Calculated properties

Q: What does r²SCAN+D3(BJ) give for ordered Bi4Se0.5S2.5 (No. 12)?
A: The volume is 29 Å^3/atom.

Task: estimate the DFT (r2SCAN) result for In6Al2Sb3As5 (R3m) (at 1 GPa).
Answer: volume 29 Å^3/atom

Task: estimate the SevenNet-l3i5 (machine-learned potential) result for Cl5 Ga1 Na4 (No. 12).
Answer: volume 24 Å^3/atom

Q: What does DFT (PBEsol) give for Hf1 N3 Nb1 Ta1 (No. 156)?
A: The volume is 11 Å^3/atom.

Q: What does HISS give for Al1 Cd4 Hf5 (No. 123) ((001)-plane biaxial strain: +1.5%)?
A: The volume is 21 Å^3/atom.

Q: What does DFT (PBEsol) give for Co1 Ir1 Ta1 Zn1 (No. 216)?
A: The volume is 14 Å^3/atom.

Q: What does rVV10 give for beta-KrF2 (P42/mnm) (at 2 GPa)?
A: The volume is 18 Å^3/atom.

Task: estimate the DFT (PBEsol) result for Gd3 O3 Sb1 (No. 12) (at a pressure of 20 GPa) (remark: not the ground state).
Answer: volume 16 Å^3/atom
Experimentally, Gd3 O3 Sb1 (C2/m) at ambient pressure has a volume of 19.30 Å³/atom (293 K, diffraction).